Calculations on Zn_i in BaZn2O3 [Immm] with DD-RSH-CAM (remark: further charges may be stable) yield a (+2/0) defect level above the top of the valence band of 3.76 eV and a (+2/0) defect level below the bottom of the conduction band of 0.65 eV.
Calculations on Sb on Ge's site in GeSi7 [P-43m] with HSE06 yield a (+1/0) defect level above the top of the valence band of 0.93 eV and a (+1/0) defect level below the bottom of the conduction band of 0.03 eV.
Calculations on dilute Y_W in WC-type WN with r2SCAN (remark: with a chemical potential of 0.0 eV for the replaced atom) yield a solution energy relative to the elemental solute of -3.12 eV.
With r2SCAN, we obtain for the (110) L12 TiAl3 surface [Pm-3m] (top layer TiAl, then 2 Al) a work function of 4.14 eV.
With r2SCAN, we obtain for the (111) ScInGa2 surface [P4/mmm] (top layer ScInGa2, then ScInGa2) a work function of 4.19 eV.
Calculations on the (112) Pd5AlGe surface [P4/mmm] (top layer 2 Pd, then PdAlGe) with r2SCAN yield a mean in-plane tensile surface stress of 1.3 N/m.
Calculations on the (211) surface of A15 Mo3Si [Pm-3n] (ending in Mo over MoSi) with r2SCAN yield a mean in-plane tensile surface stress of 3.4 N/m.
With HSE06, we obtain for Sr_Ag in Ag5(PO4)Se [P4/nmm] (Wyckoff position 2c at (0.25, 0.25, 0.03)) (remark: further charges may be stable) a (+1/0) defect level above the top of the valence band of 1.33 eV and a (+1/0) defect level below the bottom of the conduction band of 0.02 eV.
Calculations on AlVO4 [I-4] with r2SCAN yield a minimum vanadium–oxygen bond distance d_min of 1.70 Å and a minimum aluminum–oxygen bond distance d_min of 1.75 Å.
With r2SCAN+U, we obtain for the (110) CuNiO2 surface [C2/m] (top layer O, then CuNi, from the bulk band edges) a valence band maximum below the vacuum level of 6.66 eV.
Experimentally, LiTa3O8 (C2/c) has a volume of 11.41 Å³/atom (diffraction). With r2SCAN, we obtain for LiTa3O8 [C2/c] a mean atomic volume of 11.5 A^3/atom.
Calculations on the (100) IrSiTe surface [P21/c] (top layer Te, then Ir) with r2SCAN yield a shift of the outer Te atoms toward the vacuum, relative to the slab midplane of 0.15 Å.
Calculations on the (10-11) surface of Zn2SiO4 [R-3] (ending in O (out of ZnO) over Zn, Zn, O, Si, 2 O (out of 3 O) and 3 O, from the bulk band edges) with HSE06 yield a CBM depth below vacuum of 3.80 eV.
With r2SCAN, we obtain for the (100) Sr4Ca5 surface [I4/mmm] (top layer 2 Ca, then Sr) a work function of 2.70 eV.
With r2SCAN, we obtain for Sb in dilute solid solution in MoP [P-6m2] (remark: it replaces P; with a chemical potential of -1.42 eV for the replaced atom) a solution energy relative to the elemental solute of 1.58 eV.
Calculations on V_Mg in alpha-Mg3Sb2 (1a site (0, 0, 0), most favorable growth conditions for the defect) with r2SCAN+rVV10 with HSE06 band edges yield a formation energy E_f of the defect with charge 0 for a Fermi level at the top of the valence band of 1.03 eV, a formation energy E_f of the defect with charge -1 for a Fermi level at the top of the valence band of 1.04 eV and a formation energy E_f of the defect with charge -2 for a Fermi level at the top of the valence band of 1.06 eV.